| formula | space group | case | theory | remark | result | lab value |
|---|---|---|---|---|---|---|
| periclase (MgO) | - | - | HSE06 hybrid DFT | - | calculated band gap 6.56 eV | band gap = 7.8 eV (magnesia) |
| zinc blende CdTe | F$\bar{4}$3m | after r2SCAN+rVV10 structural relaxation | G0W0 from r²SCAN | - | calculated smallest valence-to-conduction band separation at the same k-point 1.83 eV | band gap = 1.5 eV (sphalerite, at Γ) |
| chalcopyrite CdGeAs2 | I-42d | - | PBE+D3 | - | G (polycrystalline average) 27.5 GPa; Young's modulus (isotropic average) 71.4 GPa; isotropic Poisson's ratio 0.298; stiffness matrix element C11 85.8 GPa; stiffness matrix element C12 46.1 GPa; stiffness matrix element C13 47.6 GPa | shear modulus = 28 GPa, Young's modulus = 76.2 GPa, Poisson's ratio = 0.315, C11 = 94.5 GPa (chalcopyrite, single crystal, 290 K, ultrasonic wave velocity), C12 = 59.6 GPa (tetragonal, single crystal, 298 K), C13 = 59.7 GPa (chalcopyrite, single crystal, 290 K, ultrasonic wave velocity) |
| CuAs2O4 | P42/mbc | - | r²SCAN+D3 | the highest of several in any direction; with HSE06's ε∞ | ω$_{LO}$(Γ) 781 cm^-1 | - |
| γ-Ge3N4 | Fd-3m | - | BLYP | - | calculated band gap 1.41 eV | - |
| cubic Mg$_2$Ge | - | - | MS2 | - | G (polycrystalline average) 47.2 GPa; Young's modulus (isotropic average) 110 GPa; isotropic Poisson's ratio 0.170; stiffness matrix element C11 119 GPa; stiffness matrix element C12 24.1 GPa; stiffness matrix element C13 24.1 GPa | shear modulus = 46.8 GPa (Voigt average from measured stiffnesses), C11 = 117.9 GPa (sound velocities), C12 = 23 GPa (single crystal, 298 K, adiabatic) |
| Li2In2GeSe6 | Cc | - | PBE+D3 | - | calculated smallest valence-to-conduction band separation at the same k-point 1.20 eV | band gap = 2.3 eV |
| CsCl-type ScRu | - | - | HSEsol | - | unit cell dimension a 3.159 Å | a = 3.203 Å (experimental lattice constant quoted from earlier work) |